r2SCANh predicts that ordered RaZr₀.₅Ti₀.₅O₃ (Pmm2, #25) has a calculated least direct gap of 4.00 eV, a density of 7.91 g/cm³ and an energy above competing phases of 10 meV/atom.
r²SCAN gives Li3EuMoN4 (P-43m) a formation energy of -0.7 eV/atom.
PBE predicts that CuRb₂Se₄Ta (Fddd, #70) has a volume of 33 Å³/atom. In experiments on it, the volume is 31.01 Å³/atom (diffraction).
PBE predicts that Cu2SO4 (Fddd) has a calculated least direct gap of 1.72 eV.
the learned potential PET-MAD, at its own relaxed structure and not DFT's predicts that O₄ReRu (C2/m, #12) has a volume in a learned potential, at its own relaxed structure of 10.61 Å³ per atom, a formation energy in a learned potential, at its own relaxed structures of -1.443 eV per atom and an energy above rivals in a learned potential, at its own relaxed structures of 25 meV per atom.
r²SCAN predicts that CrB-type BTa has a density of 14.18 g/cm³, an energy above competing phases of -69 meV/atom, a cohesive energy of 7.96 eV/atom and a states at Fermi level of 0.20 per eV per atom. Experiment gives it a density of 14 g/cm³ (CrB type, pycnometer).
HSE06 predicts that SrHgO2 (P2/c) has a calculated band gap of 4.0 eV.
HSE06 predicts that BiKO₂ (C2/c, #15) has a calculated band gap of 2.6 eV.
r²SCAN gives IrScY₂ (P2₁/c, #14) a formation energy of -0.6 eV/atom.
r²SCAN gives BMn (I4₁/amd, #141) a density of 6.50 g/cm³, a cohesive energy of 5.17 eV/atom and a states at Fermi level of 0.287 per eV per atom. In the lab, BMn (Pnma) shows a density of 6.2 g/cm³ (288 K).
a test of r2SCAN's magnetic order (no splitting calculated) gives spinel Cu2GeO4 (I41/amd) a mean altermagnetic splitting in HSE06 of 0.000 eV.
r²SCAN predicts that ordered In₀.₇₅Ga₀.₂₅P (I-42m, #121) has a density of 4.60 g/cm³, an energy above competing phases of 11 meV/atom and a cohesive energy of 3.35 eV/atom.